When S2O5 (P-1) is calculated with DFT-HSE06, the calculated minimum direct band gap is 6.35 eV.
When Br₆Cl₂Li₆Mg (R3m) is calculated with DFT-r2SCAN, the calculated minimum direct band gap is 5.78 eV.
When NaSbBr3F (P-1) is calculated with DFT-r2SCAN, the calculated minimum direct band gap is 3.37 eV.
We ran DFT-r2SCAN on F₃HgRb (Cmce) and found that its calculated minimum direct band gap is 2.73 eV.
When F₆MgYb₂ (P2₁/c) is calculated with DFT-HSE06, the calculated minimum direct band gap is 2.31 eV.
When GeHfTe₄ (Cmc2₁) is calculated with HSE06+D3, the calculated minimum direct band gap is 0.65 eV, the density is 7.76 g/cm³ and the energy relative to the most stable decomposition products is -25 meV atom⁻¹. When it is measured, the density is 7.35 g/cm³ (orthorhombic, 113 K, X-ray density).
We ran DFT-HSE06 on InPS₄ (Pc) and found that its calculated minimum direct band gap is 3.39 eV. Measurements on InPS4 (I-4) find a band gap of 3.44 eV.
We ran DFT-HSE06 on RhSi3As3 (Cm) and found that its calculated minimum direct band gap is 1.58 eV.
We ran DFT-HSE06 on O₆Pb₂SnTi (I4mm) and found that its calculated minimum direct band gap is 3.80 eV, its density is 8.69 g/cm³ and its energy relative to the most stable decomposition products is 69 meV atom⁻¹.
When K₂O₃Te (P6₃) is calculated with DFT-HSE06, the calculated minimum direct band gap is 5.34 eV.
We ran DFT-HSE06 on InTeI (R3m) and found that its calculated minimum direct band gap is 1.84 eV.
When AuI₃Rb (C2/m) is calculated with DFT-HSE06, the calculated minimum direct band gap is 0.94 eV.
We ran DFT-HSE06 on AgISnTe (P3m1) and found that its calculated minimum direct band gap is 1.51 eV.
When Ba₂ClKSe₂ (P3m1) is calculated with DFT-HSE06, the calculated minimum direct band gap is 3.14 eV.
When Cl₆Na₂Pb (P312) is calculated with DFT-HSE06, the calculated minimum direct band gap is 2.55 eV.
When K₂Ca(SO₄)₂·H₂O (P2₁/m) is calculated with DFT-HSE06, the calculated minimum direct band gap is 7.45 eV.